Calculated properties

## nickel monosilicide [Pnma, #62], on the lattice of NiGe
GGA-PBEsol results
calculated band gap: 0.00 eV
experimental value: unstrained NiSi (Pnma): band gap 0 eV (metallic, no gap)

## Ba₂AgSb [Fm3̄m, #225]
optB88-vdW results
calculated band gap: 0.25 eV

## AlBN₂ [P4̄m2, #115], +3.6% shear strain between [100] and [001]
GW (G0W0@PBE) results
calculated band gap: 4.48 eV

## Ba₂SnTiO₆ [P4/mmm, #123], -0.5% uniaxial strain along [100]
GGA-PBE results
calculated band gap: 1.31 eV

## hafnium germanate [P4̄m2, #115]
HSE06@PBE results
calculated band gap: 2.59 eV

## ScAl₃O₆ [Cm, #8]
vdW-DF results
calculated band gap: 4.36 eV

## MgZnO₂ [R3m, #160]
HSE results
calculated band gap: 3.21 eV
experimental value: MgZnO2 (alloy, P63mc): band gap 4.5 eV (film)

## Fe2BiAsO6 [R3], no spin
SCAN results
calculated band gap: 0.00 eV

## iron platinum [P6̄m2, #187]
revTPSS results
calculated band gap: 0.00 eV
experimental value: FePt (P4/mmm): band gap 0 eV (metallic, no gap)

## aluminium tantalate [I4̄m2, #119]
PBE0@PBE results
calculated band gap: 4.82 eV

## Mo₅Ag₂ [Fmmm, #69], -0.75% biaxial strain in the (001) plane
GGA-PBEsol results
calculated band gap: 0.00 eV

## SiSn [Imm2, #44], +2.4% biaxial strain in the (001) plane, other dimensions held
HSEsol results
calculated band gap: 0.19 eV

## zinc-blende InP [F-43m]
HSE results
calculated band gap: 1.21 eV
experimental value: band gap 1.35 eV (300 K)

## Zn4VN4 [P-43m]
HSE results
calculated band gap: 0.00 eV

## AlNbO4 [Cmmm], +3% uniaxial strain along [001], other dimensions held
r²SCAN results
calculated band gap: 1.76 eV

## Ba₂MgCl₄I₂ [I4/mmm, #139]
DFT-LDA results
calculated band gap: 3.37 eV

## NaLiPd6 [C2/m], +1% biaxial strain in the (001) plane
GGA-PBEsol results
calculated band gap: 0.00 eV

## HfTi₂N₃ [C2/c, #15]
RPBE results
calculated band gap: 0.00 eV

## KY3S3TeSe [P-6]
GGA-PBEsol results
calculated band gap: 1.06 eV

## Sn₃Ge₃N₈ [R3, #146], +0.8% biaxial strain in the (0001) plane
GGA-PBE results
calculated band gap: 0.31 eV

## titanium oxydifluoride [P4/mmm, #123]
GW (G0W0@PBE) results
calculated band gap: 4.22 eV
experimental value: TiOF2 (cubic, Pm-3m): band gap 2.97 eV (powder, UV-Vis diffuse reflectance)

## Mg₃ZnO₄ [Pm3̄m, #221], +0.5% uniaxial strain along [110]
HSE06@PBE results
calculated band gap: 3.97 eV

## PbSrTa2O6 [P4/mmm], +1.5% biaxial strain in the (110) plane, other dimensions held
GGA-PBEsol results
calculated band gap: 0.00 eV

## anatase-type stannic oxide, -3% biaxial strain in the (100) plane
HSE06@PBE results
calculated band gap: 3.65 eV
experimental value: SnO2 (phase not stated): band gap 3.5 eV (approximate value, undoped n-type)